EuCd2As2 (P-3m1): calculated and measured properties

Bulk modulus. Calculations give 54 GPa with DFT (r2SCAN) and 57.2 GPa with r²SCAN+rVV10. Measurements give 60 GPa (powder, room-temperature synchrotron XRD in neon to 34.6 GPa).